Simulation summary

MVS run on PtNi3O6 (space group R3), +3% biaxial strain in the (0001) plane finished: net magnetic moment μ = 0.0 μB/atom
DFT-PBEsol run on orthorhombic MgMn2Hg2Te5 (space group No. 44), on the lattice of MgCd2Hg2Te5 finished: net magnetic moment μ = 1.0 μB/atom
r2SCAN+rVV10 run on tetragonal NiCoS2 (space group No. 115) (remark: not the ground state) finished: net magnetic moment μ = 0.6 μB/atom
DFT-PBEsol run on monoclinic Pt8NiAg (space group No. 10) finished: net magnetic moment μ = 0.1 μB/atom
DFT-PBEsol run on cubic Er3InO (space group No. 221) finished: net magnetic moment μ = 1.4 μB/atom
N12 run on monoclinic CuNiO2 (space group No. 12), -0.5% biaxial strain in the (001) plane finished: net magnetic moment μ = 0.2 μB/atom
DFT-PBEsol run on Nb5Fe (space group P4/mmm), +1.6% biaxial strain in the (001) plane, other dimensions held finished: net magnetic moment μ = 0.1 μB/atom
HISS run on tetragonal FeCu4S4 (space group No. 121) finished: net magnetic moment μ = 0.4 μB/atom
hybrid DFT (HSE06) run on cubic NiCu (space group No. 221) finished: net magnetic moment μ = 0.3 μB/atom
hybrid DFT (HSE06) run on tetragonal NbCoPdSi2 (space group No. 119) finished: net magnetic moment μ = 0.4 μB/atom
DFT (r2SCAN) run on monoclinic Mn3BiI3 (space group No. 6) (remark: not the ground state; doubtful: it relaxed to a cell whose proportions differ from the given one's by over 8%) finished: net magnetic moment μ = 2.1 μB/atom
DFT-PBEsol run on LiMgPdSn-type CrFeCoGa finished: net magnetic moment μ = 0.5 μB/atom [measured: saturation moment per atom 0.5175 μB (cubic quaternary Heusler, LiMgPdSn type, 8 K, magnetisation isotherm)]
DFT (r2SCAN) run on MnAl2 (space group P4/mmm) finished: net magnetic moment μ = 0.6 μB/atom
DFT (r2SCAN) run on orthorhombic NbVRh4Sn2 (space group No. 65) (remark: not the ground state) finished: net magnetic moment μ = 0.3 μB/atom
DFT-PBEsol run on monoclinic Mg3VO4 (space group No. 13), -3.6% biaxial strain in the (100) plane, other dimensions held finished: net magnetic moment μ = 0.0 μB/atom
hybrid DFT (HSE06) run on Co3CuAl2 (space group P4mm), -3% biaxial strain in the (001) plane (remark: doubtful: the cell isn't fully relaxed) finished: net magnetic moment μ = 0.9 μB/atom
hybrid DFT (HSE06) run on orthorhombic Mn3Zn2Al (space group No. 65) finished: net magnetic moment μ = 2.0 μB/atom
DFT (LDA) run on Cu2Sb-type MnAlGe (space group P4/nmm) finished: net magnetic moment μ = 0.7 μB/atom [measured: saturation moment per atom 0.567 μB (Cu2Sb type, spontaneous moment)]
MS-B86bl run on tetragonal Ni7Al (space group No. 139), -0.75% biaxial strain in the (100) plane finished: net magnetic moment μ = 0.4 μB/atom
HLE16 run on monoclinic RbCrTeS (space group No. 8) finished: net magnetic moment μ = 0.8 μB/atom
PBEsol+U+SOC run on BaMn2P2 (space group P-3m1) finished: net magnetic moment μ = 0.7 μB/atom
HSEsol run on tetragonal Fe2Pd3Au (space group No. 123) finished: net magnetic moment μ = 1.3 μB/atom
DFT (r2SCAN) run on tetragonal Ba3CoN2O (space group No. 123) finished: net magnetic moment μ = 0.4 μB/atom
rMS-RPBEl run on cubic Mn3Pd (space group No. 221) finished: net magnetic moment μ = 0.8 μB/atom